Calculated properties

formula  symmetry  theory  remark  result  experiment
WOCl4  #79  PBEsol  -  lattice constant a 8.822 Å; lattice constant c 3.883 Å  a = 8.48, c = 3.995 Å (crystal structure determination)
CsTi3Bi5  P6/mmm  HSE06+D3  -  volume 27.7 Å³/atom  -
Nd4InSbS9  P43212  revPBE  -  lattice constant a 10.364 Å; lattice constant c 28.311 Å  a = 10.072, c = 27.829 Å (293 K, diffraction)
ZrPd  #63  PBE  -  formation energy -0.66 eV/atom  ZrPd (Cm): formation enthalpy = -122.6 kJ/mol, or -0.6353 eV/atom (high-temperature mixing calorimetry at 1400 K)
NaCrSi2O6  C2/c  r2SCAN0  -  isotropic shear modulus 85.9 GPa; isotropic Young's modulus 214 GPa; isotropic Poisson's ratio 0.247; elastic constant C11 244 GPa; elastic constant C12 98.7 GPa; elastic constant C13 63.1 GPa  -
Sn4As3  R-3m  PBE  the same as without the splitting, since it is a metal in PBE  highest phonon at Γ with LO-TO splitting 162 cm⁻¹  -
wurtzite CdSe  P63mc  PBEsol  -  highest phonon at Γ with LO-TO splitting 199 cm⁻¹  zone-centre LO phonon = 210 cm⁻¹
orthorhombic LaScO3  #62  LAK  -  lattice constant a 5.841 Å; lattice constant b 8.171 Å; lattice constant c 5.720 Å  a = 5.794, b = 8.095, c = 5.678 Å (295 K, on the paper's own axes)